Simulation summary

ordered Zn0.2Cd0.8S0.2Se0.8 in Imm2, orthorhombic
functional: DD-RSH-CAM
theoretical minimum direct band gap: 1.762 eV

LiPd5 in Cmmm, orthorhombic
functional: GGA-PBEsol
remark: without LO-TO splitting
highest optical phonon frequency at Γ: 375 cm-1

Pb3SnLa4O4 in I4mm, tetragonal
functional: GGA-PBEsol
remark: doubtful
electronic DOS in a window of about ±0.4 eV centered on the Fermi energy: 0.299 states/eV per atom

Cu2GaAl2 in P-3m1
functional: r²SCAN
theoretical band gap: 0.00 eV

ScSn2SbS5 in R3m, rhombohedral
functional: LDA
E_form: -0.92 eV per atom

Na6K3As2P in Immm, orthorhombic, +1.5% equibiaxial strain in (010)
functional: HSE06
V/N: 24.9 Å³ per atom

NiB4 in R-3m, rhombohedral
functional: GGA-PBEsol
c33: 587.0 GPa
c44: 214.6 GPa
ν_VRH: 0.239
longitudinal wave speed cL in a polycrystal: 10.14 km/s
aggregate shear-wave velocity VS: 5.936 km/s
θD from elastic constants: 1015 K

Al2IrRu3Ti2 in I-4m2, tetragonal
functional: r²SCAN
E_form: -0.96 eV per atom

SnO2 in P3_221, trigonal
functional: LDA
theoretical minimum direct band gap: 1.489 eV
measured: SnO2 (rutile, P42/mnm): band gap 3.5 eV

AlGa3Te4 in Pm-3m
functional: r²SCAN
remark: doubtful
energy relative to the composition-weighted average of GaTe and AlTe in their Fm-3m forms: -7.441 meV per atom

SnGaSe3 in P-31m, trigonal, +1.5% equibiaxial strain in (0001)
functional: LDA (VWN)
electronic DOS in a window of about ±0.2 eV centered on the Fermi energy: 0.116 states/eV per atom

half-Heusler IrTaGe
functional: GGA-PBEsol
ν_VRH: 0.334
longitudinal wave speed cL in a polycrystal: 4.822 km/s
aggregate shear-wave velocity VS: 2.410 km/s
θD from elastic constants: 309.3 K
reciprocal of the direction-averaged inverse hole effective mass: 0.649 m_e

Ti2BP in P63/mmc
functional: LDA
V/N: 12.8 Å³ per atom

B3 AlAs, under 6 GPa pressure
functional: GGA-PBEsol
remark: without LO-TO splitting
highest optical phonon frequency at Γ: 384 cm-1
measured: AlAs (zinc blende, F-43m) at ambient pressure: highest zone-centre phonon 363 cm⁻¹ (Raman)

NiIrFeV in P-1, triclinic
functional: r²SCAN
remark: doubtful
magnetic moment: 0.44 μ_B/atom

C2N2 in Pbca, at 2 GPa
functional: r²SCAN+D3(BJ)
V/N: 13.9 Å³ per atom

Sn5Mg in P-62m, hexagonal, +2.25% axial strain in the [0001] direction
functional: GGA-PBEsol
remark: doubtful
strain energy Es: 2.687 meV per atom

ordered Hf0.5Ti0.5PtW in Imm2, orthorhombic
functional: HSE06
lowest zone-center optical phonon frequency (negative if imaginary): 17.05 cm-1

ZnCuYMg in F-43m, cubic, using the MgScCuZn cell parameters
functional: HSE06
remark: without LO-TO splitting
highest optical phonon frequency at Γ: 266 cm-1

TaRu3Ge2 in P4/mmm, +1.6% uniaxial strain along [001]
functional: vdW-DF3-opt1
electronic DOS in a window of about ±0.2 eV centered on the Fermi energy: 0.608 states/eV per atom

PbMnRb2S4 in I-42m, tetragonal
functional: TASK
remark: not the ground state
largest local magnetic moment (spin contribution): 4.518 Bohr magnetons

K2SnWO6 in Fm-3m
functional: r²SCAN50
theoretical minimum direct band gap: 7.912 eV

Ag2RbFrTe2 in P-3m1, trigonal
functional: HSE06
V/N: 37.3 Å³ per atom

Zn3IrTi4 in P4/mmm, tetragonal, using the Sc4IrZn3 cell parameters
functional: GGA-PBEsol
theoretical band gap: 0.00 eV

BiSrAsO6 in P312, trigonal, +2.4% equibiaxial strain in (0001)
functional: r²SCAN
lowest zone-center optical phonon frequency (negative if imaginary): 113.3 cm-1

AgCsBr2 in P4/nmm, tetragonal
functional: LDA
theoretical minimum direct band gap: 1.933 eV

VNi2Si2 in P4/mbm
functional: r²SCAN
bulk resistivity at room temperature: 40.7 μΩ·cm

Al3CuRu2 in P3m1, trigonal
functional: WC
electronic DOS in a window of about ±0.2 eV centered on the Fermi energy: 0.560 states/eV per atom

SrPbCu2O2Se2 in P3m1, on the lattice of SrPbCu2O2S2
functional: optPBE-vdW
electronic DOS in a window of about ±0.2 eV centered on the Fermi energy: 0.801 states/eV per atom

ordered In0.2Al0.8N in R-3m, rhombohedral
functional: PET-MAD-S 1.6+D3(BJ) (machine-learned potential)
c44: 152.7 GPa
ν_VRH: 0.221
longitudinal wave speed cL in a polycrystal: 9.434 km/s
aggregate shear-wave velocity VS: 5.649 km/s
θD from elastic constants: 894.1 K

InTi4N2S in P-6m2, hexagonal
functional: r²SCAN+rVV10
E_form: -1.56 eV per atom

CuAt in F-43m, cubic
functional: PBEsol+SOC
remark: without LO-TO splitting
highest optical phonon frequency at Γ: 127 cm-1